Ga2SeS (R3m), +1% uniaxial strain along [1-100] by rVV10 => volume 24.1 Å³/atom
6H-SiC (P63mc) by DFT-HSE06 => volume 10.3 Å³/atom; vs lab value: volume 10.36 Å³/atom (6-layer polytype, diffraction)
Mg2Ge2PBi3 (C2) by DFT-PBEsol => volume 30.3 Å³/atom
LiInTe2 (P-3m1), +1.5% uniaxial strain along [11-20] by PET-OMat-S (machine-learned potential) => volume 28.1 Å³/atom
SrSiAs2 (I-42d) by DFT-r2SCAN => volume 25.5 Å³/atom
YSc2In3 (P4/mmm) by r²SCAN+SOC => volume 23.6 Å³/atom
GaIn3PAs3 (Pmm2) by MS2 => volume 26.1 Å³/atom
In3Al2P2Sb3 (R3m) by optB88-vdW => volume 30.0 Å³/atom
Pb4S3Se (C2/m) by DFT-r2SCAN => volume 27.3 Å³/atom
Ga4AlBN6 (R3), -2% uniaxial strain along [0001] by MACE-MPA-0 (machine-learned potential) => volume 10.2 Å³/atom
Cs3OI (Pm-3m) by DFT-PBEsol => volume 39.2 Å³/atom
CdHg3Te2Se2 (C2) by DFT-PBEsol => volume 31.4 Å³/atom
V3Ta2TiC6 (P4mm) by OFR2 => volume 9.9 Å³/atom
Ba3In2As4 (C2/m) by DFT-PBEsol => volume 30.2 Å³/atom
PtCuNi2 (P4/mmm) by DFT-HSE06 => volume 12.8 Å³/atom
BeCdZn2Te4 (R3m) by r²SCAN+D3(BJ)-ATM+SOC => volume 28.3 Å³/atom
LaIn2BiTe4 (P2/m) by DFT-r2SCAN => volume 35.9 Å³/atom
ZrSnO4 (P212121) by MACE-MPA-0 (machine-learned potential) => volume 11.6 Å³/atom
YNi4Si (Cmmm) by DFT-PBEsol => volume 13.1 Å³/atom
CdIn4P4Se (R3m) by DFT-r2SCAN => volume 26.3 Å³/atom
Ir4Ga3Ge (P4/mmm) by vdW-DF-C09 => volume 14.2 Å³/atom
B1 PbS by LAK => volume 28.4 Å³/atom; vs lab value: volume 25.86 Å³/atom (120 K, diffraction)
cubic Laves phase YIr2 by AM05+U => volume 17.5 Å³/atom; vs lab value: volume 17.58 Å³/atom (diffraction)
TiPdCuIn (F-43m) by DFT-r2SCAN => volume 15.7 Å³/atom
K4SiCN4 (C2/m) by DFT-PBEsol => volume 19.6 Å³/atom
Ta5NbSi4 (P4/m) by r²SCAN+D3(BJ) => volume 15.5 Å³/atom
Ge2Sn4SiC (Amm2) by DFT-PBEsol => volume 24.8 Å³/atom
monoclinic ZrO2 (P21/c), at 15 GPa by TM => volume 10.6 Å³/atom; vs lab value: ZrO2 (P21/c) at ambient pressure: volume 11.73 Å³/atom (298 K, diffraction)
Zr4TiV3As4 (C2/m) by DFT-r2SCAN => volume 16.9 Å³/atom
Sr2Zn2In2Al3Ga (C2) by PET-OMat-S (machine-learned potential) => volume 23.2 Å³/atom
AuBiTe2 (R-3m) by DFT-HSE06 => volume 28.4 Å³/atom
GaBNP (P3m1), at 4 GPa by PET-MAD-S 1.6 (machine-learned potential) => volume 11.5 Å³/atom